Calculated properties

At the r²SCAN+rVV10 level, an isolated sheet of GeSe shows a CBM depth below vacuum of 3.29 eV.

According to HSE06@PBE, MgLu2O4 in I4/mmm (at 6 GPa) has a calculated lowest direct band-gap energy E_dir of 5.498 eV.

At the PBE+D3(BJ) level, monoclinic ordered AlTe0.25Se0.625S0.125 in Pm, No. 6 (remark: doubtful) shows a me* of 0.47 m₀.

According to rev-vdW-DF2, rhombohedral Lu4Ti3O12 in R-3, No. 148 (P = 8 GPa) has a mean atomic volume of 10.6 Å³ per atom.

According to r2SCAN, rhombohedral Mg2Sn3O5 in R3m, No. 160 (remark: doubtful: it includes the strain energy of another functional's geometry) has a formation enthalpy of -1.64 eV per atom.

According to PBEsol, rhombohedral Fe3Au3O8 in R32, No. 155 (-3% biaxial (0001) strain at constant perpendicular cell length) has a net spin moment of 0.55 μB per atom.

According to PET-OMat-S (machine-learned potential), cubic SnSe2 in Pa-3, No. 205 (remark: doubtful: the cell is unstable against strain in DFT) has a Hill-averaged shear modulus GH of 8.00 GPa, an E_VRH of 22.89 GPa, a C11 of 58.17 GPa, a C12 of 52.98 GPa, a C44 of 16.23 GPa and a Poisson's ratio νH in the Hill approximation of 0.430.

At the r²SCAN+D3(BJ) level, monoclinic SnBr4 in P2_1/c, No. 14 (P = 6 GPa) shows an a-axis length of 9.339 Å, a b-axis lattice constant of 6.310 Å, a c-axis length of 9.432 Å, a crystal density of 5.340 g/cm^3, a ⟨dNN⟩ of 2.429 Å and a minimum distance from Br to its nearest neighbors of 2.424 Å. In experiments on SnBr4 (P21/c), a = 10.59, b = 7.1, c = 10.66 Å (diffraction, on the paper's own axes). In experiments on SnBr4 (P21/c) at ambient pressure, the density is 3.7 g/cm³ (298 K).

According to PBE, trigonal CuFeOS in P3m1, No. 156 (remark: not the ground state) has a DOS near EF (about ±0.2 eV) of 0.645 states/eV per atom, a mean carrier speed at the Fermi energy of 1.812 10⁵ m/s, a spin polarisation near the Fermi level of -47.36 % and a largest single-site spin moment (m_max) of 3.322 Bohr magnetons.

At the GW (G0W0@PBEsol) level, trigonal ordered CuIn0.5Al0.5O2 in P-3m1, No. 164 shows a calculated E_gap of 1.79 eV.

At the optB88-vdW level, Ge4S2SeTe in Pm shows a formation enthalpy of -0.32 eV per atom.

According to LDA, cubic CsSnBr3 ((110) biaxial strain, ε = -0.5%) has a strain-induced change in total energy of 0.233 meV atom⁻¹ and an average in-plane normal stress (+ tensile, − compressive) of -0.202 GPa.

At the PBE level, tetragonal NbZr2SiO8 in P-4m2, No. 115 (remark: doubtful) shows a DOS near EF (about ±0.4 eV) of 0.221 states/eV per atom.

At the GW (G0W0@PBEsol) level, rhombohedral ordered GaTe0.5Se0.5 in R3m, No. 160 ((0001) biaxial strain, ε = -3.6%) shows a calculated E_gap of 1.40 eV. In experiments on GaTe0.5Se0.5 (alloy, monoclinic, C2/m), the band gap is 1.8 eV (nanostructure, photoluminescence).

According to PBEsol, tetragonal Ba2CaWS6 in I4/m, No. 87 ((001) biaxial strain, ε = -2%) has a calculated E_gap of 0.19 eV.

At the PBE+U level, orthorhombic NaBa4CrO6 in Cmcm, No. 63 shows a formation enthalpy of -2.55 eV per atom.

At the PBE+D3(BJ) level, trigonal HfSnSSe3 in P3m1, No. 156 ((0001) biaxial strain, ε = +3%) shows a strain perpendicular to the (0001) plane of -1.839 %.

According to revPBE, NaCl-type ErS (remark: not the ground state) has a net spin moment of 1.19 μB per atom.

At the HSE06@PBE level, tetragonal Li2TaSbO6 in P4/m, No. 83 (P = 3 GPa) shows a calculated lowest direct band-gap energy E_dir of 4.221 eV.

According to PBE, cubic WMn2Sn in Fm-3m, No. 225 ((001) biaxial strain, ε = +2.4%) (remark: doubtful) has a DOS near EF (about ±0.2 eV) of 0.334 states/eV per atom.

According to HSEsol, trigonal In3Ga2AlSb6 in P3m1, No. 156 (P3m1 ordered phase, 0% dissimilar pairs) (remark: doubtful: the step to a band edge, which was taken from another method's bands, may not hold here) has a calculated E_gap of 0.36 eV.

At the PBEsol level, rock-salt SrSe in Fm-3m (+2.4% uniaxial strain along [001], other dimensions held) (remark: doubtful) shows a me* of 0.38 m₀.

According to PBE, trigonal ordered AlAs0.5Sb0.5 in P3m1, No. 156 has an a-axis length of 4.216 Å, a c-axis length of 6.949 Å, a crystal density of 3.891 g/cm^3, a ⟨dNN⟩ of 2.544 Å, a minimum distance from Al to its nearest neighbors of 2.497 Å and a maximum distance from Al to its first-shell neighbors of 2.692 Å.

At the PBEsol level, tetragonal AlBP2 in P-4m2, No. 115 shows a lowest zone-centre optic mode frequency (negative when imaginary) of 180.2 cm⁻¹.

At the MACE-MPA-0 (machine-learned potential) level, HfOSe in F-43m shows a lowest zone-centre optic mode frequency (negative when imaginary) of 116.4 cm⁻¹.

At the MACE-MPA-0 (machine-learned potential) level, Pt7NiGe3Si5 in Pm (+2.4% biaxial strain in the (001) plane) shows a strain-induced change in total energy of 11.16 meV atom⁻¹ and an average in-plane normal stress (+ tensile, − compressive) of 4.561 GPa.

At the PET-MAD-S 1.6 (machine-learned potential) level, tetragonal Pb2GaVO6 in P4/mmm, No. 123 shows a bulk modulus of 171 GPa.

At the WC level, β-Sn3N4 in P63/m (remark: doubtful: it includes the strain energy of another functional's geometry) shows an energy per atom referenced to the P31c structure of -4.73 meV atom⁻¹.

At the PBE level, rhombohedral ordered Zr0.5Ti0.5N in R-3m, No. 166 (P = 20 GPa) shows a calculated E_gap of 0.00 eV.

According to PBE, rhombohedral ordered Al0.75Sc0.125In0.125N in R-3m, No. 166 ((0001) biaxial strain, ε = -1%) has a strain-induced change in total energy of 3.537 meV atom⁻¹ and an average in-plane normal stress (+ tensile, − compressive) of -6.198 GPa.

At the LAK level, HfZr2TiO8 in C222 (+1% biaxial strain in the (001) plane) (remark: doubtful) shows a hole conductivity effective mass (directional harmonic mean) of 3.064 m₀.

According to WC, HgS in P63mc (+2.25% biaxial strain in the (0001) plane) has a lowest zone-centre optic mode frequency (negative when imaginary) of 21.22 cm⁻¹.